Crystal  Symmetry  Case  Functional  Remark  Result  experiment
Rb3Br2Cl  Cmcm  lattice fixed to that of Cs3Br2Cl  DD-r2SCANH  -  calculated smallest valence-to-conduction band gap at the same k-point 7.475 eV  -
Ti3InB4  Pmmm  -  PBEsol  -  bulk modulus B 181 GPa  -
NbPt2  Immm  -  optB88-vdW  -  density of states within about 0.2 eV of the Fermi energy 0.596 states/eV per atom; mean Fermi velocity ⟨v_F⟩ 5.835 10⁵ m/s  -
WAu3  Pmmm  -  PET-OMAD-S (machine-learned potential)  -  enthalpy of formation 0.27 eV/atom  -
La2Y2Sn2O  I4/mmm  -  LDA  -  calculated E_g 0.00 eV  -
AlSi3C3N  Pm  -  M08-HX  -  calculated smallest valence-to-conduction band gap at the same k-point 6.801 eV  -
Rb2AuBi  Cmcm  -  HSE06  -  calculated smallest valence-to-conduction band gap at the same k-point 1.295 eV  -
MgS  P42/mnm  -  PBEsol  -  wavenumber of the lowest-lying optical phonon at the Brillouin zone centre (negative if imaginary) 41.88 cm^-1  -
Mg2ScPd3  P4/mmm  uniaxial strain ∥ [110]: +3%  TM  -  density of states within about 0.2 eV of the Fermi energy 0.427 states/eV per atom  -
Ca4CoCuAg2N2  I4/mmm  -  PBEsol  -  volume 17.9 Å³ per atom  -
ZrGe  Cmcm  -  vdW-DF-cx  -  density of states within about 0.2 eV of the Fermi energy 0.345 states/eV per atom; mean Fermi velocity ⟨v_F⟩ 4.201 10⁵ m/s  -
BaCaS2  R-3m  on the lattice of SrCaS2  HSE06+BSE  -  RI at 589 nm (incl. excitons) 2.519  -
Sr4PBiO  I4mm  -  r²SCAN  -  volume 29.4 Å³ per atom  -
Hf2TaMo3  P4mm  -  HSE06  -  wavenumber of the lowest-lying optical phonon at the Brillouin zone centre (negative if imaginary) -38.36 cm^-1  -
Cu4Co4Pt2MnNi  I4/mmm  -  SOGGA11  -  enthalpy of formation 0.01 eV/atom  -
Al3BNP3  Cm  -  LDA  doubtful: it includes the strain energy of another functional's geometry  enthalpy of formation -0.48 eV/atom  -
ordered Mo0.5W0.5Al2  Cmmm  -  HSE06  -  enthalpy of formation 0.00 eV/atom  -
TaNbAu  P4/nmm  -  r²SCAN  -  ab-plane electron-phonon resistivity at 300 K 21.44 uOhm cm; c-axis electron-phonon resistivity at 300 K 26.41 uOhm cm; electron-phonon mass enhancement parameter λ 0.499; electron mean free path at 300 K 5.830 nm  -
LaScGa2  P4/mmm  -  r²SCAN  -  calculated E_g 0.00 eV  -
SrZrAg2Zn2  P-3m1  -  PBEsol  -  ρ(300 K) 31.8 uOhm cm  -
HgHCl  P1  -  rVV10  -  density 5.684 g cm⁻³; average nearest-neighbor distance ⟨d_NN⟩ 2.013 Å; unit-cell parameter a 3.910 Å; lattice parameter b 3.929 Å; unit-cell edge length c 10.37 Å; average distance from the Cl site to its 9 nearest neighbors 3.095 Å  -
Pb3CdSnS5  R3m  uniaxial strain ∥ [0001]: +1%  r²SCAN  -  wavenumber of the lowest-lying optical phonon at the Brillouin zone centre (negative if imaginary) 26.22 cm^-1  -
In3NbTe2  I4/mmm  lattice fixed to that of In3SbTe2  PBEsol  -  average nearest-neighbor distance ⟨d_NN⟩ 2.947 Å; average distance from the Nb site to its 6 nearest neighbors 3.002 Å  -
WC-type ZrTe  -  ε_biax = +2.4% in the (10-10) plane  HSE06  -  volume 24.4 Å³ per atom  unstrained ZrTe (P-6m2): volume 23.68 Å³/atom (diffraction)